Calculated properties

NaLuCl4 (No. 121); r2SCAN+rVV10; volume 27.1 Å³/atom
CsYO2 (P63/mmc); DFT-r2SCAN; density 5.69 g/cm³
Y2RhIr (Fm-3m); linear response in r2SCAN; electron-phonon coupling λ in r2SCAN 0.07
CsLi2BaCl5 (No. 123); r2SCAN+rVV10; density 3.24 g/cm³; energy above competing phases 4 meV/atom; cohesive energy 3.89 eV/atom
GaGeS (R-3m); HSE06+D3; calculated band gap 0.78 eV
ZrBH (No. 166); DFT-PBEsol; logarithmic mean energy of the phonons that couple 43.1 meV; product of λ and the phonons' mean square energy 723 meV²
K4Ge2SiTe6 (No. 4); DFT-r2SCAN; formation energy -0.71 eV/atom
Lu2Si2O7 (C2/m); DFT-PBEsol; highest zone-centre line's slope with pressure 5.03 cm⁻¹ per GPa; highest zone-centre line's Grüneisen parameter 0.70; highest Raman-active line's slope with pressure 7.08 cm⁻¹ per GPa; least Grüneisen parameter of a zone-centre line above 50 cm⁻¹ -2.39; bulk modulus under hydrostatic pressure 151 GPa; highest vibration at Γ, without the longitudinal shift 1079 cm⁻¹
CaZnSi2 (No. 63); DFT-r2SCAN; volume 18.8 Å³/atom
KICl4 (No. 140); HISS; calculated band gap by HISS 3.95 eV; calculated excess of the least direct gap over the band gap by HISS 0.00 eV
NaAlSe2 (I-42d); r2SCAN+rVV10; magnetic moment 0.00 μB/atom
rhombohedral CaC6; DFT-PBEsol; rise of pressure for each kelvin at fixed volume and 300 K by PBEsol 1.97 MPa/K
CuGaO2 (No. 166), temperature: 300; Boltzmann equation in PET-MAD, on a structure that the potential relaxed and DFT didn't; mean lattice thermal conductivity at 300 K by the Boltzmann equation in a learned potential 26.21 W/(m K); lattice thermal conductivity in its best direction at 300 K by the Boltzmann equation in a learned potential 42.37 W/(m K); lattice thermal conductivity in its worst direction at 300 K by the Boltzmann equation in a learned potential 18.12 W/(m K); ratio of the best direction's lattice thermal conductivity to the worst's at 300 K by the Boltzmann equation in a learned potential 2.34; mean lattice thermal conductivity with one isotope of each element at 300 K by the Boltzmann equation in a learned potential 26.73 W/(m K); mean width of the phonons, as a share of their frequency, at 300 K by the Boltzmann equation in a learned potential 2.1 %
LuPtGe (No. 62); r2SCAN, from the optical spectrum; plasma energy of the free electrons 4.26 eV
LaFeGe3 (I4mm); DFT-r2SCAN; spin polarisation of the current, negative for the minority spin 51 %; lowest plasma frequency of any direction 3.30 eV; highest plasma frequency of any direction 3.32 eV; resistivity times mean free path 24.3 10⁻¹⁶ Ω m²; resistivity times mean free path, along the best axis 23.2 10⁻¹⁶ Ω m²; resistivity times mean free path, along the worst axis 24.9 10⁻¹⁶ Ω m²
Cs2LiCl3 (No. 63); r2SCAN+rVV10; magnetic moment 0.00 μB/atom
Lu5Ir2 (No. 15); DFT-r2SCAN; root-mean-square Fermi velocity 1.96 10⁵ m/s; ratio of the middle to the lowest plasma frequency 1.3
TlAlO2 (No. 33); DFT-r2SCAN; density 7.24 g/cm³; energy above competing phases -10 meV/atom; cohesive energy 5.17 eV/atom
BaGe (Cmcm); DFT-r2SCAN; volume 33.1 Å³/atom [measured: volume 32.45 Å³/atom (diffraction)]
BiGeI (No. 166); rev-vdW-DF2; formation energy -0.06 eV/atom
LiZnNb3O9 (No. 158); DFT-r2SCAN; magnetic moment 0.00 μB/atom
Au2S (Pn-3m), temperature: 300, carriers: holes, doping: 19; r2SCAN's bands with HSE06's correction to the gap (with spin-orbit coupling); calculated band gap with spin-orbit coupling 2.37 eV
PrOBr (No. 129); DFT-HSE06 (remark: 4f levels left out); calculated least direct gap 5.54 eV
Mg2Ir3Si (P63/mmc); a learned potential, quasi-harmonic to first order, on a structure that the potential relaxed and DFT didn't; thermal expansion along c at 300 K by a learned potential 5.4 10⁻⁶/K
ScZrTe2 (No. 164); r2SCAN+rVV10; magnetic moment 0.00 μB/atom
Sn2TeCl2 (No. 166); r2SCAN+rVV10; density 4.78 g/cm³; energy above competing phases 89 meV/atom; cohesive energy 3.17 eV/atom
LiMg (No. 221); PET-OMAD, quasi-harmonic to first order, on a structure that the potential relaxed and DFT didn't; mean linear thermal expansion at 300 K by a learned potential 34.2 10⁻⁶/K; mean Grüneisen parameter at 300 K by a learned potential 1.32; thermal pressure coefficient at 300 K by a learned potential 2.46 MPa/K; thermal expansion along a at 300 K by a learned potential 34.2 10⁻⁶/K; thermal expansion along b at 300 K by a learned potential 34.2 10⁻⁶/K; thermal expansion along c at 300 K by a learned potential 34.2 10⁻⁶/K
Ca5Hg3 (No. 140); DFT-r2SCAN; formation energy -0.48 eV/atom [measured: formation enthalpy -360 kJ/mol, or -0.467 eV/atom (298 K, Knudsen effusion mass spectrometry)]
LiSrGa (No. 187); DFT-PBE; density 3.31 g/cm³; energy above competing phases 69 meV/atom; cohesive energy 2.17 eV/atom; states at Fermi level 0.90 per eV per atom
Ho2AgBiO6 (No. 146); DFT-r2SCAN; formation energy -2.28 eV/atom
NaSn2P2(0001) surface (No. 166); DFT-r2SCAN; work function 2.05 eV
TaNbS (No. 129); DFT-r2SCAN; volume 17.3 Å³/atom